{"formula": "TiMoCu", "sg": "P4/nmm, No. 129", "xc": "EAM (force field)", "mean atomic volume [Å³/atom]": 15.2}
{"formula": "Zn2VSe4", "sg": "I-4", "xc": "AM05", "average DOS within approximately ±0.4 eV of the Fermi level [states/eV per atom]": 0.330, "near-EF spin polarization [%]": 89.78, "largest single-site spin moment (m_max) [μ_B]": 1.041}
{"formula": "SnPbO2", "sg": "Pmn21", "case": "2 + 2 superlattice", "xc": "TASK", "directionally averaged hole effective mass (harmonic mean) [m0]": 1.268}
{"formula": "FePtCo2Mn4Pd4", "sg": "P1, No. 1", "case": "2 + 2 superlattice", "xc": "HSE06", "remark": "not the ground state; doubtful: it includes the strain energy of another functional's geometry", "heat of formation [eV/atom]": -0.31}
{"formula": "SrCaMo2O8", "sg": "I-4", "case": "1 + 1 superlattice", "xc": "r2SCAN", "heat of formation [eV/atom]": -2.80}
{"formula": "TaNbSe2S2", "sg": "Cm, No. 8", "case": "1 + 1 superlattice", "xc": "rev-vdW-DF2", "computed energy gap [eV]": 0.00}
{"formula": "NiPtGe4", "sg": "P2/m, No. 10", "case": "1 + 1 superlattice", "xc": "PBEsol", "speed of sound (shear waves, polycrystal) [km/s]": 2.489, "Debye temperature derived from elastic moduli [K]": 327.0}
{"formula": "AlB2-type tantalum diboride", "xc": "BEEF-vdW", "mean atomic volume [Å³/atom]": 9.2, "experiment": "volume = 8.93 Å³/atom (diffraction)"}
{"formula": "BaPdAgBiSb", "sg": "Pma2, No. 28", "case": "2 + 2 superlattice", "xc": "r2SCAN", "computed energy gap [eV]": 0.00}
{"formula": "WC2", "sg": "R-3m, No. 166", "xc": "r2SCAN+SOC", "computed energy gap [eV]": 0.00}
{"formula": "Rb2Pt3S4", "sg": "Fmmm, No. 69", "xc": "r2SCAN", "electron effective mass [m0]": 0.87}
{"formula": "CrHfN2", "sg": "I4_1/amd, No. 141", "xc": "HSE06", "computed energy gap [eV]": 0.00}
{"formula": "Cu3Ni3Li2", "sg": "R-3m", "case": "1 + 1 superlattice", "xc": "SCAN+rVV10", "mean atomic volume [Å³/atom]": 10.7}
{"formula": "CaMnO2", "sg": "Pmmm, No. 47", "case": "3 + 3 superlattice", "xc": "r2SCAN", "mass density [g/cc]": 4.261, "⟨dNN⟩ [angstrom]": 2.264, "cell length a [angstrom]": 3.256, "b-axis length [angstrom]": 4.685, "c lattice constant [angstrom]": 9.733, "mean interatomic distance between calcium and its 6 nearest neighbouring atoms [angstrom]": 2.356}
{"formula": "Heusler NbCo2Al", "sg": "Fm-3m", "xc": "SCAN", "computed energy gap [eV]": 0.00}
{"formula": "SnCdTe2", "sg": "P6_3mc, No. 186", "xc": "sX-LDA", "computed energy gap [eV]": 0.38}
{"formula": "PdRhAl4", "sg": "P4/mmm, No. 123", "case": "1 + 1 superlattice", "xc": "PBEsol", "mean atomic volume [Å³/atom]": 16.8}
{"formula": "Hf2SiGeO8", "sg": "I-4m2, No. 119", "case": "1 + 1 superlattice", "xc": "r2SCAN", "mean atomic volume [Å³/atom]": 11.1}
{"formula": "nickel", "xc": "LDA (VWN)", "average DOS within approximately ±0.4 eV of the Fermi level [states/eV per atom]": 1.543, "near-EF spin polarization [%]": -64.72, "largest single-site spin moment (m_max) [μ_B]": 0.660, "experiment": "ordered moment = 0.62 μB (for Ni, neutron scattering)"}
{"formula": "ZrTiIr4Cu2", "sg": "P4/mmm", "case": "1 + 1 superlattice", "xc": "WC", "remark": "doubtful: the average over energy may be far from the value at the Fermi level itself, and can even change the other way", "average DOS within approximately ±0.4 eV of the Fermi level [states/eV per atom]": 0.724}
{"formula": "tantalum monoarsenide", "sg": "Pnma, No. 62", "xc": "rSCAN", "computed energy gap [eV]": 0.00}
{"formula": "Sr3CaCuAgSb2", "sg": "Pmm2, No. 25", "case": "1 + 1 superlattice", "xc": "MACE-MPA-0 (machine-learned potential)", "Debye temperature derived from elastic moduli [K]": 194.9}
{"formula": "SrY2Se2S2", "sg": "P2/m", "case": "3 + 3 superlattice", "xc": "PBEsol", "computed energy gap [eV]": 1.21}
{"formula": "chalcopyrite ZnSiAs2", "sg": "I-42d", "xc": "r2SCAN", "heat of formation [eV/atom]": -0.28, "experiment": "formation enthalpy = -92.9 kJ/mol"}
{"formula": "CaTiSb2", "sg": "R-3m", "xc": "r2SCAN-L", "average DOS within approximately ±0.4 eV of the Fermi level [states/eV per atom]": 0.456}
{"formula": "RhPtAg", "sg": "P2/c, No. 13", "case": "2 + 2 superlattice", "xc": "r2SCAN", "mean atomic volume [Å³/atom]": 15.3}
{"formula": "MnPtS4", "sg": "C2/m, No. 12", "xc": "HSE06", "largest single-site spin moment (m_max) [μ_B]": 3.496, "median energy of optical transitions [eV]": 2.530}
{"formula": "Gd2NiZn3", "sg": "Pmm2", "xc": "PET-OMat-S (machine-learned potential)", "mean atomic volume [Å³/atom]": 20.0}
{"formula": "niobium(IV) sulfide", "sg": "P6_3/mmc, No. 194", "xc": "MGGAC", "average DOS within approximately ±0.4 eV of the Fermi level [states/eV per atom]": 0.584}
{"formula": "MoRh", "sg": "P4/mmm, No. 123", "xc": "r2SCAN", "average DOS within approximately ±0.4 eV of the Fermi level [states/eV per atom]": 0.576}
{"formula": "Ti6GeSb", "sg": "Amm2, No. 38", "case": "1 + 1 superlattice", "xc": "WC", "mean atomic volume [Å³/atom]": 16.4}
{"formula": "MnAl2Ga", "sg": "P6_3/mmc, No. 194", "xc": "r2SCAN", "magnetic moment per atom [μB per atom]": 0.46}